1. Sn3HfS3Se5 in P3m1: r2SCAN+rVV10 volume 25 Å³/atom
2. Ga3NAs2 in Imm2: WC volume 19 Å³/atom
3. Sr2Au3Ag4 in Fmmm: GGA-PBEsol volume 21 Å³/atom
4. ordered GaSb0.5As0.5 in P-6m2: SevenNet-l3i5 (machine-learned potential) volume 22 Å³/atom
5. Co3Pt2 in P-3m1, biaxially strained by +1.5% in the (0001) plane: MACE-MPA-0 (machine-learned potential) volume 13 Å³/atom
6. LiLa2RuO6 in C2/m, biaxially strained by -1.2% in the (001) plane: SevenNet-l3i5 (machine-learned potential) volume 12 Å³/atom; vs lab value: unstrained LiLa2RuO6 (P21/c): volume 12.20 Å³/atom (diffraction)
7. Ta3ZrW2C3 in P3m1: GGA-PBEsol volume 14 Å³/atom
8. NO2 in P-1, at 4.5 GPa: DFT-LDA volume 9 Å³/atom; vs lab value: NO2 (P21/c) at ambient pressure: volume 13.54 Å³/atom (228 K, diffraction)
9. SrLaO4 in Cm: r2SCAN meta-GGA volume 16 Å³/atom
10. MgNi2O3 in C2/m: rigid-ion Morse (force field) volume 9 Å³/atom
11. CCl3F3Pb in C2/m: PET-MAD-S 1.6+D3(BJ) (machine-learned potential) volume 24 Å³/atom
12. Na3ScCl6 in R3: PBEsol+SOC volume 24 Å³/atom
13. CuMoF6 in R-3: CHGNet 0.3.0 (machine-learned potential) volume 14 Å³/atom
14. ordered Mg2PdGa0.5Al0.5 in P-62m: GGA-PBEsol volume 18 Å³/atom
15. Sn2S in P63/mmc: r2SCAN+SOC volume 24 Å³/atom
16. YLuCr2O8 in I-4m2, moments aligned ferromagnetically: GGA-PBEsol volume 13 Å³/atom
17. UNiGa5 in P4/mmm: GGA-PBEsol (remark: not the ground state) volume 17 Å³/atom; vs lab value: volume 17.32 Å³/atom (diffraction)
18. MgCrSi4O10 in P4/ncc: HSE06 hybrid DFT volume 12 Å³/atom
19. Zr4MoGa3 in I4/mcm: HSE12s volume 19 Å³/atom
20. MgCr2TaO6 in R3: r2SCAN meta-GGA (remark: doubtful: the run may have ended in a false, metastable or unconverged electronic or spin state) volume 10 Å³/atom
21. Zr4N3 in Cmmm, biaxially strained by -2.4% in the (001) plane: r2SCAN meta-GGA volume 13 Å³/atom
22. ordered AgIn0.5Ga0.5Se2 in P-3m1: SevenNet-0 (machine-learned potential) volume 26 Å³/atom
23. LuMn6Se8 in Fm-3m, -1% uniaxial strain along [111]: GGA-PBEsol (remark: not the ground state) volume 28 Å³/atom
24. BaNiCl6 in R-3m, P = 1 GPa: BEEF-vdW volume 25 Å³/atom
25. Cd3HgS2Se2 in R3m, -0.8% biaxial strain in the (11-20) plane: Stillinger-Weber (force field) volume 26 Å³/atom
26. Hf5Al2N3 in R-3m: r2SCAN meta-GGA volume 15 Å³/atom
27. Ga7AlTeSe7 in P3m1, +1% uniaxial strain along [1-100]: rev-vdW-DF2 volume 26 Å³/atom
28. beta-RbCuC2: r2SCAN+D3(BJ) volume 24 Å³/atom; vs lab value: volume 24.47 Å³/atom (diffraction)
29. NiAg8In5 in Amm2: PET-OMAD-S (machine-learned potential) volume 18 Å³/atom
30. C4H2N10O7 in Pc, at 1.5 GPa: r2SCAN+D3(BJ) volume 10 Å³/atom; vs lab value: C4H2N10O7 (Pc) at ambient pressure: volume 10.80 Å³/atom (173 K, diffraction)
31. ScYAsSb in R3m: HSE06 hybrid DFT volume 25 Å³/atom
32. C30H12O4 in P-1, P = 2 GPa: rVV10 volume 9 Å³/atom; vs lab value: C30H12O4 (P-1) at ambient pressure: volume 9.88 Å³/atom (298 K, diffraction)